Computed values

Task: estimate the PET-OMat-S (machine-learned potential) result for the MoW2(0 1 0) surface in Fmmm (d_slab = 4.5 Å).
Answer: surface energy 2.91 J m-2

Task: estimate the DFT-PBEsol result for a neutral Ta vacancy defect (site 2 of 2) in C4Ta3Ti in P4/mmm (32-atom supercell, referenced to the pure elements).
Answer: defect formation enthalpy ΔHf 4.98 eV

Task: estimate the PBE+D3(BJ) result for SSbScTe2 in R3m.
Answer: mean atomic volume 26.5 Å^3/atom

Experimentally, CoSi (P213) has a work function of 4.87 eV (polycrystal).
Q: What does DFT-PBE give for the B20 CoSi(0 0 1) surface in P213 (d_slab = 8.9 Å)?
A: The E_vac − EF is 4.50 eV.

Q: What does PET-MAD-S 1.6 (machine-learned potential) give for As3B2Ga in Cmc21?
A: The mean atomic volume is 16.2 Å^3/atom.

Task: estimate the optB88-vdW result for a Sc-for-Ta substitution in C3Ta2Zr in P-3m1 (sublattice concentration 1/8).
Answer: DOS within ~0.4 eV of EF 0.262 states/eV per atom

Task: estimate the DFT-PBEsol result for GeO6SiSn in P1.
Answer: mean atomic volume 14.4 Å^3/atom

Task: estimate the DFT-PBEsol result for the diamond cubic Si(1 1 0) surface (H-passivated thin film, t = 5.8 Å).
Answer: IP 4.84 eV

Q: What does DFT-PBEsol give for a neutral N interstitial in Os in P63/mmc (under +1.5% of biaxial strain in the (0001) plane, 36-atom cell)?
A: The DOS within ~0.4 eV of EF is 0.578 states/eV per atom.

Q: What does SevenNet-l3i5 (machine-learned potential) give for Mg6CdHgF16 in C2/m?
A: The mean atomic volume is 12.6 Å^3/atom.

Q: What does DFT-PBE give for a Zn-for-In substitution in AlGaInSb3 in P3m1 (at a (0001) biaxial strain of +1% (ordered structure's axes), site fraction 1/4)?
A: The lattice parameter along the a axis is 4.548 Å, the length of lattice vector c is 10.88 Å, the mean dopant-site bond length (CN = 4) is 2.681 Å and the ΔV_atom/V_atom is -0.694 %.

Task: estimate the DFT-PBEsol result for the (100) surface of InGa2Al2As5 in I-4m2 (8.1 Å film).
Answer: E_vac − E_CBM 4.15 eV

Task: estimate the DFT-PBEsol result for Si4TaTi3 in Pmmm.
Answer: DOS within ~0.4 eV of EF 0.608 states/eV per atom

Q: What does DFT-r2SCAN give for Al3As5GaIn2Sb in Cm?
A: The formation enthalpy is -0.45 eV/atom.

Q: What does GLLB-SC give for the As2BGa(11-20) surface in R3m (d_slab = 7.5 Å)?
A: The calculated minimum vertical band gap is 1.526 eV.

Q: What does DFT-PBEsol give for Ge3N8Si2Sn in Pm?
A: The mean bond length at the Si site for 4-fold coordination is 1.769 Å and the mean bond length at the Sn site for 4-fold coordination is 1.986 Å.

Q: What does DFT-PBEsol give for HfS4Sn in P21?
A: The bulk modulus B is 81 GPa.

Q: What does PBE+D3(BJ) give for ordered W0.5Mo0.5S2 in Cm?
A: The mean atomic volume is 17.3 Å^3/atom.

Q: What does DFT-PBEsol give for C2CrMo3N2 in P-6m2?
A: The lattice parameter along the a axis is 2.824 Å, the length of lattice vector c is 11.04 Å, the theoretical density is 8.535 g/cm3, the average nearest-neighbour interatomic distance is 2.114 Å and the shortest nearest-neighbor distance is 2.038 Å.

Q: What does DFT (LDA) give for the O4TiW(1 0 0) surface in I-4m2 (d_slab = 3.9 Å) (remark: doubtful: it includes the strain energy of another functional's geometry)?
A: The surface energy is 1.20 J m-2.

Experimentally, ScAlO3 (Pnma) has a volume of 9.30 Å³/atom (283 K, diffraction).
Task: estimate the DFT-PBEsol result for ScAlO3 in Imma.
Answer: mean atomic volume 9.5 Å^3/atom

Task: estimate the DFT-PBEsol result for a Si-for-As substitution (site 5 of 6) in As6B5Ga in Cm (sublattice concentration 1/18) (remark: doubtful: it includes the strain energy of another functional's geometry).
Answer: substitution energy E_sub 0.20 eV

Task: estimate the SevenNet-l3i5 (machine-learned potential) result for ordered Sc0.5In0.5N in C2/m.
Answer: formation enthalpy -0.81 eV/atom

Q: What does DFT-r2SCAN give for the PdSSe(1 0 0) surface in Pca21 (d_slab = 5.8 Å)?
A: The IP is 5.61 eV.

Q: What does DFT-PBE give for a (111)-oriented slab of CoSi2 (~9 Å thick)?
A: The DOS within ~0.2 eV of EF is 0.643 states/eV per atom.

Q: What does CHGNet 0.3.0 (machine-learned potential) give for SiGe3C4 in P-43m?
A: The bulk modulus B is 297 GPa.

Q: What does DFT (LDA) give for the (100) surface of D022-TiGa3 in I4/mmm (3.8 Å film)?
A: The E_vac − EF is 4.28 eV.

Task: estimate the DFT (LDA) result for Pb substituting for Ga (next to 3 As and 1 Sb) in InGa2AsSb2 in P3m1 (1 in 8) (remark: doubtful: it includes the strain energy of another functional's geometry).
Answer: substitution energy E_sub 0.81 eV

Task: estimate the DFT-PBEsol result for the ordered Zr0.5Ti0.5Si2(1 1 0) surface in F222 (d_slab = 4.2 Å) (remark: doubtful).
Answer: DOS within ~0.2 eV of EF 0.444 states/eV per atom

Task: estimate the vdW-DF-cx result for a Br-for-Se substitution in Mo3Se2Te6W in P-6m2 (sublattice concentration 1/6) (remark: doubtful).
Answer: net spin magnetic moment per cell 0.091 μ_B and max. atomic spin moment ms 0.022 μ_B

In the lab, TeZn (zincblende, F-43m) shows an electron affinity of 3.53 eV.
Q: What does HSE06@PBE give for the wurtzite TeZn(11-20) surface in P63mc (d_slab = 6.5 Å)?
A: The E_vac − E_CBM is 3.22 eV.

Q: What does DFT (LDA) give for AlGaLa2O6 in R-3 (remark: doubtful: it includes the strain energy of another functional's geometry)?
A: The formation enthalpy is -3.37 eV/atom.